First-principles data

Formula & Symmetry & Case & Method & Atomic volume [Å³/atom] & experimental value \\
\hline
GeSi2O6 & C2 & +0.8% biaxial strain in the (001) plane & DFT-PBE & 13.8 & - \\
HfWN2 & P-6m2 & -2.4% biaxial strain in the (0001) plane & DFT (r2SCAN) & 10.4 & - \\
rhombohedral In$_{2}$NAs & R3m & uniaxial strain ∥ [0001]: -2% & DFT-PBEsol & 21.1 & - \\
rhombohedral CoPdNi$_{2}$ & R3m & - & PET-OMat-S (machine-learned potential) & 12.1 & - \\
tetragonal GaAl$_{7}$As$_{8}$ & P$\bar{4}$m2 & - & DFT (r2SCAN) & 22.9 & - \\
WMoCo6 & P-6m2 & +1.6% biaxial strain in the (11-20) plane & DFT-PBE & 11.8 & - \\
trigonal CdZn$_{3}$S$_{4}$ & P3m1 & uniaxial strain ∥ [1$\bar{1}$00]: -1.2% & Stillinger-Weber (force field) & 20.9 & - \\
orthorhombic LaGaO3 & Pnma & - & PET-OMat-S (machine-learned potential) & 12.3 & volume = 11.78 Å³/atom (diffraction) \\